First-principles data

| crystal | symmetry | case | theory | remark | calculated band gap [eV] | expt. |
|---|---|---|---|---|---|---|
| defect chalcopyrite CdGa2S4 | I-4 | on the r2SCAN structure | HSE | - | 3.31 | band gap = 3.4 eV (indirect, optical absorption) |
| LiGaO2 | Pna21 | - | PBE0 | - | 5.81 | band gap = 5.6 eV (orthorhombic) |
| tetragonal silver indium diselenide | - | on the r2SCAN+rVV10 structure | r2SCANh | - | 0.94 | band gap = 1.2 eV (chalcopyrite, 298 K) |
| cubic lithium sulphide | - | - | vdW-DF3-opt2 | - | 3.33 | - |
| filled skutterudite EuOs4Sb12 | - | - | r²SCAN | - | 0.00 | - |
| cubic Be3Mn4Si3O12S | P-43n | - | B3LYP | - | 5.00 | - |
| double perovskite barium magnesium tungstate | - | - | DFT-LDA | - | 2.93 | - |
| Cd3As2 | I41/acd | - | BEEF-vdW | - | 0.00 | optical gap = 0.08 eV (5 K, infrared reflectivity) |
| chalcopyrite lithium indium ditelluride | - | on the r2SCAN+rVV10 structure | HSE | - | 2.32 | band gap = 1.46 eV (chalcopyrite) |
| rhombohedral gallium trifluoride | - | - | HSE | - | 7.51 | band gap = 9.6 eV (rhombohedral) |
| tetragonal scheelite BiVO4 | I41/a | on the r2SCAN structure | HLE17 | - | 2.29 | - |
| orthorhombic dipotassium peroxide | Cmce | - | HSE06+D3 | - | 4.23 | - |
| rhombohedral tungsten(VI) chloride | R-3 | - | revPBE | it relaxed far from the starting structure | 2.07 | - |
| HgCr2S4 | Fd-3m | on the r2SCAN structure | G₀W₀@r2SCAN+U with spin-orbit coupling | - | 1.27 | optical gap = 1.4 eV (spinel, 298 K) |
| orthorhombic strontium diazide | Fddd | - | GGA-PBE | - | 3.68 | - |
| high-temperature Ru2Ge3 | - | on the r2SCAN structure | LC-ωPBE | - | 4.71 | band gap = 0.34 eV (tetragonal high-temperature phase, high-temperature phase, gap derived from resistivity, resistivity vs temperature) |
| vysotskite (PdS) | P42/m | - | DFT-LDA | - | 0.00 | band gap = 1.6 eV |
| calcite-type cobalt(II) carbonate | - | - | HSE06+D3 | D3 may have made this false | 4.39 | - |
| pyrite-type zinc disulfide | - | on the r2SCAN structure | PBEsol with ACBN0's U's | - | 2.21 | band gap = 2.7 eV |
| CdCl2-type NiCl2 | R-3m | - | PBE0 | - | 5.02 | band gap = 4.7 eV |
| NbBr5 | P-1 | on the r2SCAN+rVV10 structure | HSE | - | 2.41 | NbBr5 (phase not stated): band gap = 2.0 eV |
| alpha-tin(II) selenide | - | - | r2SCAN0 | - | 2.06 | band gap = 0.9 eV (orthorhombic) |
| La2ZrS5 | Pnma | on the r2SCAN structure | HSE06 with spin-orbit coupling | - | 1.85 | - |
| anti-CdCl2-type yttrium hypocarbide | - | - | SCAN | - | 0.00 | band gap = 0 eV (metallic, no gap) |
| cubic cesium hexaiodotellurate | Fm-3m | on the r2SCAN+rVV10 structure | HSE06 with spin-orbit coupling | - | 1.61 | band gap = 1.5 eV (indirect) |
| tetragonal Mn3Ta2O8 | I4_1/a | on the r2SCAN+U structure | HSE | - | 3.82 | - |
| rhombohedral tetraboron carbide | - | - | RPBE | - | 1.53 | band gap = 2.09 eV (boron carbide, exact stoichiometry not stated; later revised value) |
| chalcopyrite copper aluminum sulfide | I-42d | on the r2SCAN structure | HSE | - | 3.15 | band gap = 3.45 eV |
| orthorhombic cadmium monoantimonide | Pbca | - | PBE0 | - | 1.08 | band gap = 0.47 eV (298 K) |
| elemental silicon | - | on the r2SCAN structure | an optimally tuned hybrid | - | 1.14 | band gap = 1.1 eV (diamond structure, 0 K) |
| monoclinic copper diphosphide | P2_1/c | - | HSE06+D3 | - | 1.45 | band gap = 1.55 eV (optical absorption edge at room temperature) |
| elpasolite caesium silver bismuth chloride | - | - | HSEsol | - | 2.67 | band gap = 2.77 eV (elpasolite (double perovskite), powder, indirect) |